Simulation summary

chalcopyrite ZnGeAs2 (I-42d) by r2SCAN+D4 -> V/N 22 A^3/atom; vs measured: volume 22.40 Å³/atom (diffraction)
Zr-Pb compound Zr5Pb3 (No. 193) by PET-MAD (a learned potential that was trained on r2SCAN), at its own relaxed structure and not DFT's -> V/N 24 A^3/atom; vs measured: volume 23.04 Å³/atom (diffraction)
Ca2Ge (dicalcium germanide) (No. 62) by HSE06 -> V/N 28 A^3/atom; vs measured: Ca2Ge (P63mc): volume 31.39 Å³/atom (diffraction)
CaTe2O5 (No. 14) by r2SCAN+D4 -> V/N 17 A^3/atom; vs measured: volume 16.87 Å³/atom (293 K, diffraction)
cyanospinel potassium tetracyanomercurate by r2SCAN+rVV10 -> V/N 23 A^3/atom; vs measured: volume 23.61 Å³/atom (diffraction)
Eu3In2P4 (Pnnm) by PBEsol -> V/N 24 A^3/atom; vs measured: volume 25.59 Å³/atom (90 K, diffraction)
CsCl-type ZrRu by PBE+D3 -> V/N 17 A^3/atom; vs measured: volume 17.16 Å³/atom (diffraction)
Li2BeF4 (R-3) by rVV10 -> V/N 11 A^3/atom; vs measured: volume 10.82 Å³/atom (diffraction)
InPS4 (No. 82) by PBEsol -> V/N 24 A^3/atom; vs measured: volume 23.87 Å³/atom (diffraction)
Ba3Bi2TeO9 (No. 165) by r2SCANh -> V/N 16 A^3/atom; vs measured: volume 16.41 Å³/atom (diffraction)
fluorite-type AuGa2 by r2SCAN+D4 -> V/N 19 A^3/atom; vs measured: volume 18.57 Å³/atom (diffraction)
C40 vanadium disilicide (No. 181) by PBEsol -> V/N 12 A^3/atom; vs measured: volume 12.82 Å³/atom (diffraction)
orthorhombic antimony selenide by HSEsol -> V/N 27 A^3/atom; vs measured: volume 27.09 Å³/atom (diffraction)
lead bismuth selenide Pb7Bi4Se13 (No. 12) by r2SCAN-L -> V/N 30 A^3/atom; vs measured: volume 28.80 Å³/atom (300 K, diffraction)
Nd3Ga3Ge2O10S3 (No. 190) by revTPSS -> V/N 15 A^3/atom
perovskite rubidium manganese fluoride by HSEsol -> V/N 15 A^3/atom